According to r2SCAN, TiNbAu [P4/nmm] has a volume of 17.2 Å3/atom.
When BaAg2S2 (P-3m1) is measured, the volume is 23.97 Å³/atom (diffraction). According to HSE06, BaAg2S2 [P-3m1] has a volume of 24.2 Å3/atom.
According to HSE06, ZrHfNbN3 [P3m1] has a volume of 11.3 Å3/atom.
According to LDA, BaPtCu [P-6m2] has a volume of 23.1 Å3/atom.